crystal	symmetry	system	theory	result	expt.
LiBiSe2	P-3m1, #164	compare: structure	DFT (LDA)	volume in the local-density approximation 22.82 Å³ per atom; LDA-calculated formation enthalpy ΔHf at 0 K -0.711 eV atom⁻¹	-
cubic Laves phase LaPt2	-	compare: elements	DFT (LDA)	volume in the local-density approximation 18.98 Å³ per atom; LDA-calculated formation enthalpy ΔHf at 0 K -1.090 eV atom⁻¹	volume = 19.58 Å³/atom (diffraction)
CoH3TeO6	P63	compare: mixture	DFT (LDA)	volume in the local-density approximation 8.95 Å³ per atom; LDA-calculated formation enthalpy ΔHf at 0 K -1.265 eV atom⁻¹	-
Ba3Y2UO9	P63/mmc, #194	compare: mixture	DFT (LDA)	volume in the local-density approximation 16.31 Å³ per atom; LDA-calculated formation enthalpy ΔHf at 0 K -3.465 eV atom⁻¹	-
KAu3Se2	P-3m1	compare: mixture	DFT (LDA)	volume in the local-density approximation 25.11 Å³ per atom; LDA-calculated formation enthalpy ΔHf at 0 K -0.323 eV atom⁻¹	-
tetragonal Na2ZnSnS4	-	compare: mixture	DFT (LDA)	volume in the local-density approximation 23.11 Å³ per atom; LDA-calculated formation enthalpy ΔHf at 0 K -0.839 eV atom⁻¹	-
Mn11SiO24	P2, #3	compare: mixture	DFT (LDA)	volume in the local-density approximation 8.50 Å³ per atom; LDA-calculated formation enthalpy ΔHf at 0 K -2.028 eV atom⁻¹; maximum atomic moment m_max within the LDA 2.12 Bohr magnetons	-
NaCaC9	P-3m1, #164	compare: mixture	DFT (LDA)	volume in the local-density approximation 11.71 Å³ per atom; LDA-calculated formation enthalpy ΔHf at 0 K -0.079 eV atom⁻¹	-
WNiP	P-62m	compare: mixture	DFT (LDA)	volume in the local-density approximation 11.82 Å³ per atom; LDA-calculated formation enthalpy ΔHf at 0 K -0.484 eV atom⁻¹	-
ZnB2O4	I-4	compare: mixture	DFT (LDA)	volume in the local-density approximation 8.04 Å³ per atom; LDA-calculated formation enthalpy ΔHf at 0 K -2.470 eV atom⁻¹	-
LiTi3O5	Cm, #8	compare: mixture	DFT (LDA)	volume in the local-density approximation 9.14 Å³ per atom; LDA-calculated formation enthalpy ΔHf at 0 K -3.157 eV atom⁻¹; maximum atomic moment m_max within the LDA 0.00 Bohr magnetons	-
AcAuN	C2/m, #12	compare: mixture	DFT (LDA)	volume in the local-density approximation 20.96 Å³ per atom; LDA-calculated formation enthalpy ΔHf at 0 K -0.868 eV atom⁻¹	-
delafossite CuFeO2	R-3m	compare: mixture	DFT (LDA)	volume in the local-density approximation 9.29 Å³ per atom; LDA-calculated formation enthalpy ΔHf at 0 K -1.171 eV atom⁻¹; maximum atomic moment m_max within the LDA 0.90 Bohr magnetons	volume = 11.41 Å³/atom (diffraction), formation enthalpy = -127.3 kcal/mol (single crystal, 298 K)
PaB12	Fm-3m, #225	compare: mixture	DFT (LDA)	volume in the local-density approximation 7.83 Å³ per atom; LDA-calculated formation enthalpy ΔHf at 0 K -0.303 eV atom⁻¹	-
Cd2SnS4	Imma, #74	compare: mixture	DFT (LDA)	volume in the local-density approximation 22.15 Å³ per atom; LDA-calculated formation enthalpy ΔHf at 0 K -0.515 eV atom⁻¹	-
Ta8HgSe	P4mm, #99	compare: mixture	DFT (LDA)	volume in the local-density approximation 17.79 Å³ per atom; LDA-calculated formation enthalpy ΔHf at 0 K -0.076 eV atom⁻¹	-
ScOs2	Fd-3m, #227	compare: structure	DFT (LDA)	volume in the local-density approximation 16.00 Å³ per atom; LDA-calculated formation enthalpy ΔHf at 0 K -0.296 eV atom⁻¹	-
B2O3	Fdd2, #43	compare: structure	DFT (LDA)	volume in the local-density approximation 9.96 Å³ per atom; LDA-calculated formation enthalpy ΔHf at 0 K -2.615 eV atom⁻¹	B2O3 (P3121): volume = 9.05 Å³/atom (diffraction); B2O3 (hexagonal, P3121): formation enthalpy = -1273.5 kJ/mol (298 K)
Gd(OH)3	P21, #4	compare: structure	DFT (LDA)	volume in the local-density approximation 8.01 Å³ per atom; LDA-calculated formation enthalpy ΔHf at 0 K -2.195 eV atom⁻¹; maximum atomic moment m_max within the LDA 6.81 Bohr magnetons	Gd(OH)3 (P63/m): volume = 9.00 Å³/atom (diffraction)
LaRuSi	P4/nmm	compare: unasked	DFT (LDA)	volume in the local-density approximation 20.29 Å³ per atom; LDA-calculated formation enthalpy ΔHf at 0 K -0.790 eV atom⁻¹	volume = 20.92 Å³/atom (diffraction)
Na5ScO2F4	P-3m1, #164	compare: mixture	DFT (LDA)	volume in the local-density approximation 11.23 Å³ per atom; LDA-calculated formation enthalpy ΔHf at 0 K -2.986 eV atom⁻¹	-
LiTl2GaF6	Fm-3m	compare: mixture	DFT (LDA)	volume in the local-density approximation 12.86 Å³ per atom; LDA-calculated formation enthalpy ΔHf at 0 K -2.547 eV atom⁻¹	-
MgCN2	R-3m, #166	compare: mixture	DFT (LDA)	volume in the local-density approximation 10.44 Å³ per atom; LDA-calculated formation enthalpy ΔHf at 0 K -0.814 eV atom⁻¹	formation enthalpy = -61 kcal/mol (298 K)
ScRh3B	Pm-3m	compare: mixture	DFT (LDA)	volume in the local-density approximation 13.17 Å³ per atom; LDA-calculated formation enthalpy ΔHf at 0 K -0.762 eV atom⁻¹	volume = 13.56 Å³/atom (diffraction)
Cs2SrF4	I4/mmm, #139	compare: mixture	DFT (LDA)	volume in the local-density approximation 21.98 Å³ per atom; LDA-calculated formation enthalpy ΔHf at 0 K -3.390 eV atom⁻¹	-
WMoO6	Pmc21, #26	compare: mixture	DFT (LDA)	volume in the local-density approximation 11.98 Å³ per atom; LDA-calculated formation enthalpy ΔHf at 0 K -2.274 eV atom⁻¹	-
NiOs2Ir2	I4/mmm	compare: elements	DFT (LDA)	volume in the local-density approximation 13.09 Å³ per atom; LDA-calculated formation enthalpy ΔHf at 0 K 0.047 eV atom⁻¹; maximum atomic moment m_max within the LDA 0.00 Bohr magnetons	-
ZrTi2Si6	Cmcm	compare: mixture	DFT (LDA)	volume in the local-density approximation 14.43 Å³ per atom; LDA-calculated formation enthalpy ΔHf at 0 K -0.684 eV atom⁻¹	-
MoCoB	Pnma	compare: mixture	DFT (LDA)	volume in the local-density approximation 9.76 Å³ per atom; LDA-calculated formation enthalpy ΔHf at 0 K -0.533 eV atom⁻¹	volume = 10.26 Å³/atom (diffraction)
WTe2	R-3m, #166	compare: structure	DFT (LDA)	volume in the local-density approximation 24.63 Å³ per atom; LDA-calculated formation enthalpy ΔHf at 0 K -0.085 eV atom⁻¹	WTe2 (Pmn21): formation enthalpy = -38 kJ/mol (single crystal, 298.15 K, fluorine combustion calorimetry)
LaYGe3	C2221	compare: mixture	DFT (LDA)	volume in the local-density approximation 22.87 Å³ per atom; LDA-calculated formation enthalpy ΔHf at 0 K -0.801 eV atom⁻¹	-
CoB	Pnma, #62	compare: elements	DFT (LDA)	volume in the local-density approximation 7.33 Å³ per atom; LDA-calculated formation enthalpy ΔHf at 0 K -0.517 eV atom⁻¹	volume = 7.86 Å³/atom (diffraction)